Simulation summary

With BEEF-vdW, we obtain for AlB2-type MoB2 a density of states within about 0.4 eV of the Fermi level of 0.515 states/eV per atom.
Calculations on NiPtBi2 (P-3m1) with r2SCAN yield a formation energy of -0.1 eV/atom.
With HSE06, we obtain for Cu substituting for Zn in LaPt4Zn (Cmmm) (1 in 6) (remark: doubtful: it includes the strain energy of another functional's geometry) a substitution energy of 0.9 eV.
With DD-PBE0, we obtain for a Pb atom occupying an In lattice site (PbIn) in La3InO6 (Cmc21) (site fraction 1/4) a calculated gap between filled and empty levels of 2.098 eV, a net spin moment of the cell of 1 μB and a largest spin moment on one atom of 0.290 μB.
Calculations on a nanosheet of Nb2RhS6 (C2/m) (2 monolayers) with r2SCAN+D3(BJ) yield a cleavage energy of 0.5 J/m2.
With PET-OMat-S (machine-learned potential), we obtain for neutral Ta on the Mo site (TaMo) in Zr2TaMoC4 (P1) (32-atom simulation cell, with respect to the elemental phases) a formation energy of -1.6 eV.
Calculations on C substituting for N (site 4 of 4) in YSc4GaN6 (P2/m) (1 in 12) with AM05 yield a calculated gap between filled and empty levels of 0.000 eV.
With PBEsol, we obtain for BaMn2Bi2 (I4/mmm) (remark: not the ground state) a density of states within about 0.4 eV of the Fermi level of 0.837 states/eV per atom, a spin polarisation near the Fermi level of -40.96 % and a largest spin moment on one atom of 3.795 μB. In experiments on it, the ordered moment is 3.83 μB (ThCr2Si2-type, single crystal, for Mn, 4 K, single-crystal neutron diffraction).
Calculations on ScInSe2 (R-3m) with SevenNet-0 (machine-learned potential) (remark: without LO-TO splitting) yield a highest zone-center phonon frequency of 208 cm-1.
With PBEsol, we obtain for N substituting for O (site 1 of 2) in Ca2VO3 (Immm) (1 in 24) a net spin moment of the cell of 1 μB and a largest spin moment on one atom of 2.105 μB.
With optB88-vdW, we obtain for NbSnSe4 (C2/m) a formation energy of -0.5 eV/atom.
With LDA+SOC, we obtain for a neutral H self-interstitial (H_i) in PH4Br (P4/nmm) (48-atom simulation cell) a net spin moment of the cell of 0.999 μB and a largest orbital moment on one atom, in size of 0.004 μB.
Calculations on a Ga atom occupying a Pt lattice site (GaPt) in PtPd3 (P-6m2) (site fraction 1/9) with r2SCAN yield a substitution energy of -1.8 eV.
Calculations on a Cd atom occupying an In lattice site (CdIn) in Ba2InReO6 (Fm-3m) (site fraction 1/4) with PBEsol yield a density of states within about 0.4 eV of the Fermi level of 0.357 states/eV per atom, a spin polarisation near the Fermi level of 74.59 %, a net spin moment of the cell of 7 μB and a largest spin moment on one atom of 1.014 μB.
With r2SCAN, we obtain for a (0001)-oriented Mg2RuIn surface (P63/mmc) (4.2 Å thick) a surface energy of 1.0 J/m2.
Calculations on Sc4GeTe4 (C2/m) with HSE06 (remark: doubtful: it includes the strain energy of another functional's geometry) yield a formation energy of -1.4 eV/atom.